B₄As₃Sb in Cm, (001)-plane biaxial strain: -2% / DFT-LDA / volume: 14.0 Å³/atom
magnesium zinc oxide (Mg₂Zn₃O₅) in Imm2, (001)-plane biaxial strain: +1% / DFT (PBEsol) / volume: 11.9 Å³/atom
Na6PBi in P-6m2 / DFT (PBEsol) / volume: 26.8 Å³/atom
Co3NiSi8 in R-3m, -2% uniaxial strain along [1-100] / DFT-LDA / volume: 12.2 Å³/atom
rhombohedral double perovskite Ba₂BiTaO₆, -1% [11̄00] uniaxial strain / DFT (PBE) (remark: doubtful: the cells may differ in a second way, such as a distortion that only some of them made, so their differences needn't come from the stated change) / volume: 16.1 Å³/atom
gadolinium cobalt boride (GdCo₁₂B₆) in R3̄m / PBE+U / volume: 9.9 Å³/atom
strontium zirconium hafnium oxide (Sr₂ZrHfO₆) in Amm2, under 4 GPa / DFT (PBE) / volume: 14.0 Å³/atom
cadmium zinc selenide (CdZnSe₂) in R3m / MACE-MPA-0 (machine-learned potential) / volume: 26.8 Å³/atom
Sn₅S₂Se₃ in R3̄m / PET-OMat-S (machine-learned potential) / volume: 26.6 Å³/atom
β-Si₃N₄ in P6₃/m, +2% [11̄00] uniaxial strain / PET-OMat-S (machine-learned potential) / volume: 10.7 Å³/atom; vs measured: unstrained Si3N4 (P63/m): volume = 10.39 Å³/atom (150 K, diffraction)
SiGe₂Sb₄ in P2₁/m / MACE-MPA-0 (machine-learned potential) (remark: doubtful: it relaxed to a cell whose proportions differ from the given one's by over 8%) / volume: 31.9 Å³/atom
Cu₆Ir₃Pt intermetallic in P6̄m2, under 4 GPa / DFT (PBEsol) / volume: 12.7 Å³/atom